Calculated properties

| Compound | Space group | Theory | Average volume per atom [Å3/atom] | experiment |
|---|---|---|---|---|
| C49 TiSi2 | Cmcm | r2SCAN+SOC | 14.2 | TiSi2 (Fddd): volume = 14.14 Å³/atom (diffraction) |